First-principles data

| compound | space group | case | theory | remark | result | expt. |
|---|---|---|---|---|---|---|
| Al₅As₂P₃ | R3m | - | r2SCAN+D3(BJ)-ATM | - | average high-frequency dielectric constant 7.660; zero-frequency electronic refractive index (directional average) 2.768; refractive index difference ne − no 0.000 | - |
| Au₅Mo | Cmmm | - | SevenNet-0 (machine-learned potential) | not the ground state | Voigt–Reuss–Hill shear modulus 16.57 GPa; E_VRH 47.82 GPa; Poisson's ratio νH in the Hill approximation 0.443; vL (polycrystal) 3.057 km/s; shear sound speed (polycrystalline) 0.981 km/s; θD from elastic constants 128.4 K | - |
| HfZr₃N₂ | Amm2 | - | MS-PBEl | doubtful: it includes the strain energy of another functional's geometry | formation energy from the elements -1.22 eV atom⁻¹ | - |
| HfSi₃C₄ | R3m | - | mBEEF | - | formation energy from the elements -0.20 eV atom⁻¹ | - |
| GaInPt₂ | P4/mmm | - | HSE06 hybrid DFT | - | lowest optical phonon frequency at Γ (imaginary shown as negative) 37.17 cm-1 | - |
| AgZn₃Mg₂Sr₂Si₄ | Cm | - | DFT (PBEsol) | - | mean bond length at the Ag site for 7-fold coordination 2.687 Å; mean bond length at the Zn site for 7-fold coordination 2.730 Å | - |
| Zn₂CdMgS₄ | I4̄2m | - | r2SCAN meta-GGA | - | crystal density 3.788 g/cc; mean nearest-neighbor separation 2.385 Å; a 5.550 Å; lattice parameter c 11.26 Å; average of the 4 shortest interatomic distances from the S site 2.417 Å | - |
| TaGa2Al | I-4m2 | - | DFT (PBEsol) | - | bulk elastic modulus 144 GPa | - |
| CuSrP | P6̄m2 | - | MS-PBEl | - | formation energy from the elements -0.79 eV atom⁻¹ | - |
| Ca₃SrTe₂S₂ | Cmmm | -1.5% (001) biaxial strain | r2SCAN meta-GGA | - | static εr 21.3 | - |
| Pt₄Ti₃ | I4/mmm | under uniaxial strain of +1.6% in the [100] direction, other dimensions fixed | HSEsol | - | computed Eg 0.00 eV | - |
| Na₂RbCsSe₂ | P4mm | - | DFT-LDA | - | second-order elastic constant C33 36.26 GPa; second-order elastic constant C44 7.92 GPa; Poisson's ratio νH in the Hill approximation 0.313; vL (polycrystal) 3.198 km/s; shear sound speed (polycrystalline) 1.667 km/s; θD from elastic constants 179.2 K | - |
| Ti₂HfN₂ | Immm | 2.5 GPa | HSE06 hybrid DFT | - | lowest optical phonon frequency at Γ (imaginary shown as negative) 159.3 cm-1 | - |
| Ba2PbF6 | Immm | - | HSE06 hybrid DFT | - | maximum first-shell Pb–neighbour separation r_max 2.618 Å | - |
| PbInSb | P6₃mc | - | DFT (PBEsol) | - | lowest optical phonon frequency at Γ (imaginary shown as negative) 37.07 cm-1 | - |
| NiAs-type magnesium selenide | - | - | r2SCAN meta-GGA | - | Voigt–Reuss–Hill shear modulus 37.76 GPa; E_VRH 95.36 GPa; second-order elastic constant C11 122.0 GPa; second-order elastic constant C12 47.77 GPa; second-order elastic constant C13 27.89 GPa | - |
| Sc₂H₂O₂SeS | Pm | - | r2SCAN meta-GGA | - | atomic volume 15.3 A^3/atom | - |
| Sn2Sb2Te5 | Cm | - | PET-OMat-S (machine-learned potential) | without LO-TO splitting | highest optical phonon frequency at Γ 132 cm-1 | - |
| Cs2LiAlCl6 | Fm-3m | at 0.5 GPa | r2SCAN+D4 | - | static εr 14.4 | - |
| K2NiF4-type Ca2SiO4 | I4/mmm | -1% biaxial strain in the (100) plane | r2SCAN+D4 | - | atomic volume 10.4 A^3/atom | unstrained Ca2SiO4 (P21/c): volume 12.32 Å³/atom (diffraction) |
| RhIrBaO₆ | P312 | - | SevenNet-0 (machine-learned potential) | - | atomic volume 15.5 A^3/atom | - |
| Y₆Ge₃Se₂S | C2/m | - | r2SCAN meta-GGA | without LO-TO splitting | highest optical phonon frequency at Γ 221 cm-1 | - |
| SnAu₄Cu | C2/m | - | PET-OMAD-S (machine-learned potential) | - | atomic volume 17.1 A^3/atom | - |
| TlNi₆Ta | P4/mmm | - | r2SCAN+rVV10 | - | formation energy from the elements -0.10 eV atom⁻¹ | - |
| GaBP₂ | P3m1 | - | DFT (PBEsol) | doubtful | average high-frequency dielectric constant 10.50; lattice thermal conductivity at 300 K, averaged over x, y and z 54.97 W/(m K); lattice thermal conductivity perpendicular to the c axis at 300 K 57.87 W/(m K); lattice thermal conductivity κL along c at 300 K 49.16 W/(m K); mean phonon thermal conductivity κph at 300 K, excluding phonon-isotope scattering 58.74 W/(m K); zero-frequency electronic refractive index (directional average) 3.240 | - |
| silver gallium selenide (AgGaSe₂) | P4̄m2 | uniaxial [110] strain of +1.6% | r2SCAN meta-GGA | - | computed Eg 0.28 eV | unstrained AgGaSe2 (I-42d): band gap 1.8 eV |
| SnPd₅ | R32 | - | HSE06 hybrid DFT | - | density of states within about 0.2 eV of the Fermi energy 0.414 states/eV per atom | - |
| Pb₃SrS₄ | R3̄m | uniaxial [11̄00] strain of +1% | r2SCAN meta-GGA | - | a 4.271 Å; lattice parameter c 41.41 Å; crystal density 6.418 g/cc; mean nearest-neighbor separation 2.996 Å; min. S–1NN distance 2.993 Å; maximum first-shell S–neighbour separation r_max 3.028 Å | - |
| K₂Fr₂OI₂ | I4/mmm | - | DFT (PBEsol) | - | average electron effective mass 0.29 m_0 | - |
| Zn₄MgSe₂STe₂ | Cm | - | SevenNet-0 (machine-learned potential) | - | Voigt–Reuss–Hill shear modulus 16.41 GPa; E_VRH 44.29 GPa; Γ-point frequency of the computational cell's topmost phonon branch 303.8 cm-1; MgZn₄Se₃Te₂–MgZn₄S₃Te₂ mixing energy (Cm endmembers as reference) 1.629 meV per atom; Poisson's ratio νH in the Hill approximation 0.349; vL (polycrystal) 3.882 km/s | - |
| HfIrCu4 | F-43m | - | sX-LDA | - | density of states within about 0.2 eV of the Fermi energy 0.579 states/eV per atom | - |
| ZnSr₃O | Pm3̄m | - | SevenNet-0 (machine-learned potential) | - | Voigt–Reuss–Hill shear modulus 19.14 GPa; E_VRH 49.70 GPa; second-order elastic constant C11 64.66 GPa; second-order elastic constant C12 29.20 GPa; second-order elastic constant C44 20.15 GPa; Poisson's ratio νH in the Hill approximation 0.298 | - |